| Compound | Space group | System | Functional | Calculated energy gap [eV] | measured |
|---|---|---|---|---|---|
| orthorhombic Cu₂S₃Si | Imm2 | - | HSE | 1.2 | Cu2S3Si (Cc): band gap = 2.56 eV (powder) |
| rhombohedral Cd₅S₂SeTe₂ | R3m | - | HSE | 0.8 | - |
| MgSc2O4 | R3m | on the lattice of MgGa2O4 | DD-RSH-CAM | 7.9 | - |
| CsAgO2 | C2/c | - | HISS+SOC | 3.8 | - |
| orthorhombic AuLi₂Zr | Pmm2 | - | HSE | 0.0 | - |
| orthorhombic Al₂BaTe₄ | Cccm | - | MS-B86bl | 2.0 | - |
| tetragonal Hf₂NbSn | P4/mmm | - | HSE | 0.0 | - |
| cubic Pt₃Rh | Pm-3m | - | HSE | 0.0 | - |
| Cd4HgTe5 | R3m | +3% shear strain between [11-20] and [0001] | GGA-PBEsol | 0.2 | unstrained Cd4HgTe5 (alloy, F-43m): band gap = 1.05 eV (300 K, optical transmission) |
| tetragonal aluminium antimonide | P4₂/mnm | - | evGW@r2SCAN | 1.6 | AlSb (F-43m): band gap = 1.6 eV (300 K) |
| alpha-plumbous oxide | - | +0.8% uniaxial strain along [100] | CAM-B3LYP | 4.5 | unstrained PbO (α-PbO litharge, tetragonal, P4/nmm): band gap = 1.92 eV |
| tetragonal AgLaSi | I4₁md | +1.2% biaxial strain in the (001) plane | r²SCAN | 0.0 | - |